r2SCAN predicts that InN$_6$Sc$_5$ (space group Cmmm, no. 65) has a calculated smallest direct gap of 0.910 eV.

PBEsol predicts that B$_2$Fe$_2$NiPd (space group Cm, no. 8) (shear strain of +2.25% between the [100] and [010] directions) has a mean distance to the nearest neighbour of 2.102 Å, a shortest distance from Ni to its first shell of neighbours of 2.063 Å and a longest distance from Ni to its first shell of neighbours of 2.135 Å.

PBE gives pyrite-type MgTe2 (space group Pa-3) a shear modulus (Hill average) of 21.87 GPa, a Young's modulus (Hill average) of 55.04 GPa, an elastic constant C11 of 65.12 GPa, an elastic constant C12 of 24.39 GPa and an elastic constant C44 of 22.93 GPa.

PBE predicts that Mo$_3$Se$_8$Ta (space group P$\bar{6}$m2, no. 187) (biaxially strained by +1.6% in the (0001) plane) (remark: doubtful) has a density of states within about 0.4 eV of the Fermi level of 0.196 states/eV per atom.

r2SCAN gives Al$_3$Pt$_2$ (space group P$\bar{3}$m1, no. 164) (at p = 12 GPa) a change in volume of -5.954 %.

PBE gives H$_4$Na$_2$NiO$_{10}$Se$_2$ (space group P$\bar{1}$, no. 2) (biaxially strained by +2% in the (100) plane, cell otherwise fixed) a largest spin moment on one atom of 1.610 μB, an energy relative to the unstrained cell of 1.905 meV/atom and a mean in-plane stress, positive in tension of 1.760 GPa.

HSE06@PBE gives BiF$_5$ (bismuth pentafluoride) (space group P6$_3$/mmc, no. 194) a calculated smallest direct gap of 4.390 eV.

SCAN predicts that RuSn$_2$ (space group I4/mcm, no. 140) has a calculated band gap of 0.0 eV.

MACE-MPA-0 (machine-learned potential) gives AlNbO$_4$ (aluminum niobate) (space group Pnc2, no. 30) (biaxially strained by -2.25% in the (100) plane, cell otherwise fixed) an energy relative to the unstrained cell of 14.26 meV/atom and a mean in-plane stress, positive in tension of -10.18 GPa.

PBEsol+U predicts that BrFN$_2$Ti$_2$ (space group Pmm2, no. 25) has a hole mass (harmonic mean over directions) of 0.355 m_e.

r2SCAN predicts that CaMnSiO5 (space group C2/c) has a largest spin moment on one atom of 2.850 μB.

PET-OMat-S (machine-learned potential) predicts that gamma-silicon nitride (space group Fd$\bar{3}$m, no. 227) has a Vickers hardness (empirical estimate) of 37.58 GPa, a longitudinal speed of sound in a polycrystal of 12.68 km/s, a transverse speed of sound in a polycrystal of 7.941 km/s and an elastic Debye temperature of 1279 K. In the lab, Si3N4 (Fd-3m) shows a hardness of 35.3 GPa (cubic spinel (c-Si3N4, γ)), a longitudinal speed of sound of 12.55 km/s (cubic spinel (gamma), ceramic, Brillouin scattering) and a transverse speed of sound of 7.84 km/s (cubic spinel (gamma), ceramic, Brillouin scattering). In the lab, Si3N4 (phase not stated) shows a Debye temperature of 1150 K.

PBE predicts that Hg$_2$S$_3$SeZn$_2$ (space group Pmm2, no. 25) (uniaxial strain ∥ [100]: -0.8%) has a longest distance from Se to its first shell of neighbours of 2.671 Å and a mean transverse strain of 0.270 %.

vdW-DF gives BaSrZr2S6 (space group P-6m2) (remark: doubtful: it includes the strain energy of another functional's geometry) a formation energy of -2.0 eV/atom.

RPBE predicts that Mg4Sn2SiGeN8 (space group P1) (remark: doubtful: it includes the strain energy of another functional's geometry) has a formation energy of -0.4 eV/atom.

PBEsol gives HfSi2O6 (space group C222) (on the lattice of TiSi2O6) (remark: doubtful) a hole mass (harmonic mean over directions) of 1.691 m_e.

PBE+U gives CrF$_7$Li$_4$ (space group F$\bar{4}$3m, no. 216) a lattice constant a of 8.374 Å.

PET-MAD-S 1.6 (machine-learned potential) gives ordered InAs$_{0.5}$Sb$_{0.5}$ (space group P$\bar{4}$m2, no. 115) a volume of 32 Å³/atom.

PET-MAD-S 1.6 (machine-learned potential) predicts that TaNbCN (space group P3m1) has an elastic constant C44 of 66.12 GPa, a Poisson's ratio (Hill average) of 0.367, a longitudinal speed of sound in a polycrystal of 5.810 km/s, a transverse speed of sound in a polycrystal of 2.664 km/s and an elastic Debye temperature of 374.3 K.

rev-vdW-DF2 gives AlBInN$_3$ (space group P3m1, no. 156) (remark: doubtful: the gap is so narrow that the bands may be crossed or inverted) a calculated smallest direct gap of 0.072 eV.

PBE predicts that S$_5$TaV (space group P2/m, no. 10) (at p = 4 GPa) has a density of states within about 0.4 eV of the Fermi level of 0.468 states/eV per atom.

Tersoff (force field) gives 4H-silicon carbide (biaxially strained by +1.5% in the (0001) plane) (remark: without LO-TO splitting) a highest zone-center phonon of 976 cm-1. In experiments on unstrained SiC (3-layer polytype, F-43m), the highest zone-centre phonon is 795 cm⁻¹ (Raman).

PET-OMAD-S+D3(BJ) (machine-learned potential) predicts that BeCd$_4$Se$_2$Te$_3$ (space group Cm, no. 8) (uniaxial strain ∥ [001]: +1%) has a volume of 28 Å³/atom.

PET-OMat-S (machine-learned potential) predicts that AsFe$_2$I (space group P$\bar{6}$m2, no. 187) has a volume of 19 Å³/atom.